Simulation summary

Compound	Symmetry	System	Functional	Result	observed
SrHg	Pm-3m	-	PBE	cell volume per atom 32.4 A^3/atom	volume = 30.93 Å³/atom (diffraction)
brookite (TiO2)	-	(010) face, 13.9 Å slab	PBE	average distance from each atom to its closest neighbor 1.876 Å; film thickness (nucleus to nucleus) 13.48 Å; shortest interatomic contact 1.790 Å	-
tetragonal NbAs	No. 109	(110) face, 7.3 Å slab	PBEsol	average distance from each atom to its closest neighbor 2.535 Å; film thickness (nucleus to nucleus) 6.347 Å; shortest interatomic contact 2.462 Å	-
tetragonal AuTlSe2	No. 119	(100) face, 9.2 Å slab	PET-MAD-S 1.6 (machine-learned potential)	surface energy per unit area -0.06 J/m^2	-